{"compound": "HfZr3O8", "space_group": "Pmm2", "system": "-2% biaxial strain in the (001) plane", "method": "PBE", "calculated band gap [eV]": 4.19}
{"compound": "LaHfNO₂", "space_group": "I2₁2₁2₁, orthorhombic", "method": "PBEsol", "calculated band gap [eV]": 2.44, "experiment": "LaHfNO2 (Pnma): band gap 3.35 eV"}